Computed values

Compound & Symmetry & Case & Theory & Remark & Mean atomic volume [Å^3/atom] & experimental value \\
\hline
D019 Ti3Ga & P63/mmc & - & PBEsol & - & 15.7 & volume = 16.54 Å³/atom (diffraction) \\
V4AlN3 & P63/mmc, #194 & - & PBEsol & - & 10.1 & - \\
WMoSi4 & C2/m, #12 & +1.5% uniaxial deformation along [001] & PBEsol & - & 13.5 & - \\
HfNbN2 & P-6m2, #187 & - & r2SCAN & - & 11.1 & - \\
InAlAsSb & R3m, #160 & -1.5% uniaxial deformation along [0001] & PBE & - & 29.6 & - \\
SnGeSi4O12 & C2, #5 & external pressure of 8 GPa & PBEsol & - & 11.4 & - \\
rock-salt NaCl & - & - & PET-OMat-S (machine-learned potential) & - & 23.1 & volume = 22.42 Å³/atom (295 K, diffraction) \\
WMo3N4 & P3m1, #156 & P3m1-type order, 12% pairs of dissimilar atoms & MACE-MPA-0 (machine-learned potential) & - & 9.9 & - \\
NbW & Pm-3m, #221 & - & PET-OMat-S (machine-learned potential) & - & 17.1 & - \\
C15 CaAl2 & Fd-3m, #227 & - & CHGNet 0.3.0 (machine-learned potential) & - & 21.4 & volume = 21.49 Å³/atom (diffraction) \\
SnGeSi4N8 & Pm, #6 & under biaxial strain of -0.5% in the (001) plane & MACE-MPA-0 (machine-learned potential) & - & 11.8 & - \\
LaAl6 & P4/nbm, #125 & - & MACE-MPA-0 (machine-learned potential) & - & 20.4 & - \\
Ga2PAs & Cm & +1.5% uniaxial strain along [100] & WC & - & 22.0 & - \\
In3GaSe3S & P3m1, #156 & under biaxial strain of -3% in the (0001) plane & PET-OMat-S+D3(BJ) (machine-learned potential) & - & 26.3 & - \\
3C-SiC & F-43m, #216 & - & PBEsol & - & 10.3 & volume = 10.35 Å³/atom (diffraction) \\
TiMoS2Se2 & P-6m2, #187 & - & GFN1-xTB (tight binding) & - & 18.6 & - \\
B11 TiAg & - & +0.75% uniaxial deformation along [100] & PET-MAD-S 1.6 (machine-learned potential) & - & 17.3 & unstrained TiAg (P4/mmm): volume = 17.17 Å³/atom (diffraction) \\
LiInSn2As4 & I-4, #82 & external pressure of 3 GPa & PBE & - & 26.3 & - \\
In2PSb & P3m1, #156 & under biaxial strain of -1% in the (0001) plane & MACE-MPA-0 (machine-learned potential) & - & 30.7 & - \\
SnS2 & Fd-3m, #227 & - & PBEsol & - & 23.5 & - \\
CuPt-type InAlP2 & - & - & PBE & - & 23.5 & - \\
KLiSe2 & P63/mmc & - & MACE-MPA-0+D3(BJ) (machine-learned potential) & - & 25.2 & - \\
VWN2 & R-3m, #166 & external pressure of 20 GPa & PBEsol & doubtful & 8.9 & - \\
Pb2SeTe & R-3m, #166 & - & PBE & - & 33.1 & - \\